DFT results

At the HSE06@PBE level, MgGeN2 (P3m1) shows a theoretical E_gap of 1.39 eV. Experiment gives MgGeN2 (Pna21) a band gap of 4.28 eV (film, optical transmittance).
At the LDA level, Y2ScAl2In3N8 (Cmm2) (remark: doubtful: it includes the strain energy of another functional's geometry) shows an E_form of -1.07 eV atom⁻¹.